First-principles data

Co₆In₂Sc₃Zn (#12) by r2SCAN meta-GGA => average of the 14 shortest interatomic distances from the Zn site 2.788 Å
C₂SiTa₂Zr (#186), keeping the ZrTa₂AlC₂ lattice by r2SCAN meta-GGA => density of states within about 0.4 eV of the Fermi energy 0.361 states/eV per atom
CGeSi (#156), at a pressure of 3 GPa by DFT (PBEsol) => atomic volume 14 Å^3/atom
W4AlGa (Cmmm) by LAK => theoretical band gap 0.0 eV
ordered AlP₀.₈Sb₀.₂ (#82) by r2SCAN meta-GGA => heat of formation -0.6 eV per atom
BaIn₂SeTe₃ (#5) by rev-vdW-DF2 => electron band mass 0.28 mₑ
ordered ZnS₀.₂₅Se₀.₇₅ (#215) by DFT (PBEsol) (remark: without LO-TO splitting) => top zone-centre optical mode 287 cm-1
ordered Sr₂MgSb₀.₅As₁.₅ (#8) by DFT-LDA (remark: doubtful: it includes the strain energy of another functional's geometry) => heat of formation -1.1 eV per atom
BaSiZn (#187) by r2SCAN meta-GGA => density of states within about 0.2 eV of the Fermi energy 0.418 states/eV per atom, average band velocity magnitude at E_F 2.008 10⁵ m/s
BrClI₂K₂Mg (#71) by TASK => electron band mass 0.56 mₑ
SrZn₂ (#74), keeping the SrAl₂ lattice by DFT (PBEsol) (remark: doubtful) => polarization-averaged intraband plasma energy 3.599 eV
OsTeTi (#216), keeping the TiFeTe lattice by WC => theoretical minimum direct energy gap 1.590 eV
BInN₂ (#115), (110)-plane biaxial strain: -1.5% by r2SCAN meta-GGA (remark: without LO-TO splitting) => top zone-centre optical mode 903 cm-1
TiZr2 (I4/mmm), on the lattice of HfZr2 by r²SCAN+SOC => density of states within about 0.2 eV of the Fermi energy 1.763 states/eV per atom, average band velocity magnitude at E_F 2.431 10⁵ m/s
GeBiTe2Se (C2), +1% biaxial strain in the (001) plane by r²SCAN+D3(BJ) => strain energy E_s 1.473 meV per atom, direction-averaged in-plane stress σ_ip (positive for tension) 0.726 GPa
Ba₂O₃Sr (#63), at a pressure of 1.5 GPa by r2SCAN meta-GGA (remark: without LO-TO splitting) => top zone-centre optical mode 459 cm-1
PS (#15) by HSE06+BSE => lowest direct exciton binding energy 0.819 eV, E_opt (first bright exciton) 2.454 eV
NbTa2Mo (Fm-3m) by r2SCAN meta-GGA => density of states within about 0.2 eV of the Fermi energy 1.070 states/eV per atom, average band velocity magnitude at E_F 6.032 10⁵ m/s, polarization-averaged intraband plasma energy 8.374 eV, orientationally averaged ρλ figure of merit 4.965 10⁻¹⁶ Ω m²
AsCa₄ClSSe (#119) by DFT (PBEsol) => heat of formation -1.9 eV per atom
chalcopyrite MgSiN2 (I-42d), +1.5% uniaxial strain along [110] by r2SCAN meta-GGA (remark: without LO-TO splitting) => top zone-centre optical mode 884 cm-1; vs experiment: unstrained MgSiN2 (wurtzite-derived orthorhombic, Pna21): highest zone-centre phonon 1026 cm⁻¹ (powder, Raman)
VCo2Al (Fm-3m) by r2SCAN meta-GGA => theoretical density 6.950 g/cc, average nearest-neighbour interatomic distance 2.477 Å, mean nearest-neighbour (NN) distance of vanadium for a coordination number of 8 2.477 Å
CaMg₃O₄ (#65) by DFT (PBEsol) => lowest optical phonon frequency at Γ (imaginary shown as negative) 204.9 cm-1, orientation-averaged phonon thermal conductivity at 300 K 15.34 W/(m·K), average lattice thermal conductivity of the isotopically pure crystal at 300 K 15.73 W/(m·K)
Al3P2As (P3m1), +1.5% biaxial strain in the (0001) plane by HSE06 hybrid DFT => theoretical band gap 2.1 eV
C₂GaGeMo₄ (#187) by DFT (PBEsol) => density of states within about 0.2 eV of the Fermi energy 0.523 states/eV per atom, VRH shear modulus G 102.6 GPa, VRH Young's modulus 266.1 GPa, elastic tensor component C11 328.0 GPa, elastic tensor component C12 128.0 GPa, elastic tensor component C13 181.5 GPa